Simulation summary

Pb4SnSTe4 (R3m) | HSE03 | calculated E_gap 0.59 eV
ordered Cd0.5Zn0.5S (R3m), -2.4% uniaxial strain along [0001] | r²SCAN | elastic strain energy 3.961 meV atom⁻¹ | uniaxial stress (+ tensile, − compressive) -2.267 GPa
scheelite-type ScVO4 (I41/a) | PET-OMAD-S (machine-learned potential) | average volume per atom 10.3 Å3/atom [measured: ScVO4 (I41/amd): volume = 11.72 Å³/atom (diffraction)]
Mg-Co-Ga compound Mg3Co2Ga (P4/mmm) | r²SCAN (remark: doubtful: it relaxed to a cell whose proportions differ from the given one's by over 8%) | magnetic moment 0.49 μ_B/atom
yttrium scandium indium telluride (YSc2In3Te6) (C2/m) | vdW-DF-cx | E_form -0.95 eV/atom
ordered Sc0.5In0.25Ga0.25N (Cmmm) | r²SCAN | average volume per atom 11.3 Å3/atom
Co-In compound CoIn (Pm-3m), on the lattice of RhIn | WC | magnetic moment 0.29 μ_B/atom
cesium gallium scandium oxide (Cs2GaScO4) (P2/m) | HSE | transverse wave speed c_T in a polycrystalline solid 2.752 km/s | Debye temperature from elastic wave velocities 369.0 K
ordered Ag2CdSiSe3.5S0.5 (Pm) | LAK (remark: doubtful: it includes the strain energy of another functional's geometry) | formation energy referenced to the Pmn21 phases of Ag2CdSiS4 and Ag2CdSiSe4 -0.887 meV atom⁻¹
Zr-Au-Ag compound ZrAuAg2 (Pmm2) | MS2 | calculated E_gap 0.00 eV
yttrium zinc phosphide (YZnP) (P-6m2) | HSE (remark: without LO-TO splitting) | highest Γ-point phonon frequency 334 cm^-1
MgZnSe2 (Pmma) | PET-MAD-S 1.6 (machine-learned potential) (remark: without LO-TO splitting) | highest Γ-point phonon frequency 326 cm^-1
Hf3Bi2 (R-3m) | HSE | E_form -0.15 eV/atom
KFeO6Cl (P312) | MACE-MPA-0 (machine-learned potential) | lowest q = 0 optical phonon frequency ν_opt (minus sign if imaginary) 82.78 cm^-1
Pt-Au compound PtAu (P4/nmm) | GGA-PBEsol | bulk resistivity at room temperature 10.1 μΩ·cm [measured: Au0.5Pt0.5 (alloy): resistivity = 43.5 μΩ cm (quenched single-phase solid solution, approximate maximum near 50% Au)]
ordered HgS0.75Te0.25 (Cm) | HSE | calculated E_gap 0.00 eV
Na2GeBr2Cl2 (Cmmm), +3% uniaxial strain along [010] | HSE | calculated minimum direct energy gap 3.870 eV
Sr2ScO3Cl (P4/nmm), +3% uniaxial strain along [110], other dimensions held | r2SCAN+D3(BJ)-ATM | calculated E_gap 4.52 eV
ordered PbHgS1.5Se0.5 (R-3m) | PET-OMAD-S (machine-learned potential) (remark: without LO-TO splitting) | highest Γ-point phonon frequency 217 cm^-1
AlBr2I (P-1), at 2 GPa | PET-OMat-S+D3(BJ) (machine-learned potential) (remark: without LO-TO splitting) | highest Γ-point phonon frequency 430 cm^-1
Hf-Ni-Cu-Al compound HfNiCuAl (F-43m) | GGA-PBEsol (remark: without LO-TO splitting) | highest Γ-point phonon frequency 274 cm^-1
Cs2CaH4 (I4/mmm) | WC | average volume per atom 22.3 Å3/atom
trifluorosilane (Cmc21), at 4.5 GPa | rVV10 | average volume per atom 11.0 Å3/atom
ordered Hg0.4Cd0.6S0.4Te0.6 (R3m) | PET-OMat-S (machine-learned potential) (remark: without LO-TO splitting) | highest Γ-point phonon frequency 254 cm^-1